Calculated properties

[PBEsol] CaCuO2 (space group P4/mmm), -1.5% uniaxial strain along [110]: lowest ω_opt(Γ) (< 0 if imaginary) = 111.4 1/cm
[PET-MAD-S 1.6 (machine-learned potential)] PbFCl-type lanthanum fluoroselenide: ΔHf = -3.4 eV/atom
[r2SCAN] Zr3O2S (space group No. 194): density of electronic states g(E) within roughly 0.4 eV on either side of the Fermi level = 0.481 states/eV per atom
[PBEsol] tungsten aluminum oxide WAlO4 (space group No. 12), +4.5% shear strain between [100] and [010]: elastic strain energy = 9.102 meV/atom, shear stress σs = 6.527 GPa
[PBEsol] LuSeF (space group No. 194): lowest ω_opt(Γ) (< 0 if imaginary) = 72.44 1/cm, lattice thermal conductivity at 300 K, averaged over x, y and z = 3.769 W/mK, κ_lat ⊥ c at 300 K = 3.826 W/mK, phonon thermal conductivity along the c-axis at 300 K = 3.655 W/mK, directionally averaged lattice thermal conductivity at 300 K without isotope scattering = 3.841 W/mK
[HSE06] TaW4Mo (space group P-3m1): lowest ω_opt(Γ) (< 0 if imaginary) = 158.8 1/cm
[BLYP] K4Pd2S3O3 (space group Cm) (remark: doubtful: it includes the strain energy of another functional's geometry): ΔHf = -0.8 eV/atom
[MS1] intermetallic TaCuAl (space group No. 189), on the lattice of TaIrAl: density of electronic states g(E) within roughly 0.2 eV on either side of the Fermi level = 0.733 states/eV per atom
[PBEsol] intermetallic ScTiAu4Al2 (space group No. 123) (remark: without LO-TO splitting): ω_max(Γ) = 272 1/cm
[PBEsol] cesium yttrium oxide CsYO2 (space group No. 166): calculated energy band gap = 2.5 eV
[rev-vdW-DF2] InAl3N2As2 (space group P3m1), at 10 GPa: density of electronic states g(E) within roughly 0.2 eV on either side of the Fermi level = 0.087 states/eV per atom
[r2SCAN+D4] Cs4HCl2Br (space group P2/m): static εr = 7
[PBEsol] LiCsSeO4 (space group No. 216): Poisson's ratio (Hill) = 0.327, longitudinal acoustic velocity (polycrystalline average) = 3.950 km/s, transverse acoustic velocity vT in polycrystalline form = 2.004 km/s, θD from elastic constants = 249.3 K
[MACE-MPA-0 (machine-learned potential)] HgZn3STe3 (space group P3m1), +1.6% biaxial strain in the (10-10) plane: elastic strain energy = 3.258 meV/atom, average of the two in-plane principal stresses (tension taken as positive) = 1.115 GPa
[r2SCAN] CdPbO3 (space group R-3), on the lattice of CdSnO3 (remark: doubtful): orientationally averaged electronic relative permittivity εr,∞ = 5.512, n∞ (orientational average) = 2.348
[r2SCAN] intermetallic Co2IrZn (space group No. 123) (remark: without LO-TO splitting): ω_max(Γ) = 253 1/cm
[PET-MAD-S 1.6+D3(BJ) (machine-learned potential)] PtSnS2Se2 (space group No. 12), -1.6% uniaxial strain along [001]: elastic strain energy = 2.213 meV/atom, uniaxial stress (+ tensile, − compressive) = -1.918 GPa
[r2SCAN] cesium strontium lead selenide Cs2SrPb2Se4 (space group No. 12): static εr = 11
[PBEsol] lanthanum zinc germanide LaZnGe (space group No. 191): volume per atom = 22 A^3/atom
[PBEsol] HgZn2S3 (space group R3m): compression modulus = 71 GPa
[PBEsol] In4HgAs4O (space group No. 160): ΔHf = -0.2 eV/atom
[r2SCAN+rVV10] SrCaSb4 (space group P-1): volume per atom = 30 A^3/atom
[PET-OMAD-S (machine-learned potential)] RuTe2 (space group Pa-3): volume per atom = 22 A^3/atom; vs measured: volume 21.75 Å³/atom (diffraction)
[PET-OMat-S (machine-learned potential)] Ta8Cu (space group I4/mmm): volume per atom = 18 A^3/atom
[r2SCAN] intermetallic RuNi3Al4 (space group No. 229): density of electronic states g(E) within roughly 0.2 eV on either side of the Fermi level = 0.449 states/eV per atom
[RPA@r2SCAN] L12 SnPt3: ΔHf = -0.5 eV/atom; vs measured: formation enthalpy -200 kJ/mol (give or take 0.022, at 298 K, by direct calorimetry)
[r2SCAN] CuTlTe2 (space group I-42d): unit-cell parameter a = 6.307 Å, c lattice constant = 12.65 Å, crystallographic density Dx = 6.903 g/cm^3, mean nearest-neighbour (NN) spacing = 2.660 Å, shortest Te–X distance (X in the first shell) = 2.576 Å, longest Te bond length in the first coordination shell = 2.576 Å
[LDA] CdAlBiSe (space group R3m) (remark: without LO-TO splitting): ω_max(Γ) = 337 1/cm
[HSE06] Hg2Mg2SeTe3 (space group No. 156): calculated energy band gap = 0.5 eV
[AM05] intermetallic PtNi2Al (space group No. 119): net magnetic moment μ = 0.1 μB per atom
[WC] cubic perovskite BaMoO3 (space group Pm-3m), +1% uniaxial strain along [001]: density of electronic states g(E) within roughly 0.2 eV on either side of the Fermi level = 0.371 states/eV per atom, elastic strain energy = 0.820 meV/atom, uniaxial stress (+ tensile, − compressive) = 2.289 GPa
[r2SCAN] Ta2HfW5 (space group Pmm2): density of electronic states g(E) within roughly 0.2 eV on either side of the Fermi level = 0.864 states/eV per atom